How well do first-principles methods describe VBr3 (R-3)?

Density
- calculated, r²SCAN+rVV10: 4.42 g/cm³
- calculated, optB88-vdW: 4.5 g/cm³
- calculated, rev-vdW-DF2: 4.571 g/cm³
- experiment: 4.2 g/cm³ (BiI3 type, 298 K, pycnometer)
- experiment: 4.41 g/cm³ (X-ray density)

Lattice constant c
- calculated, rev-vdW-DF2: 18.2 Å
- experiment: 18.53 Å (FeCl3 type, 298 K)
- experiment: 18.376 Å (rhombohedral BiI3-type, 100 K, hexagonal setting, X-ray diffraction)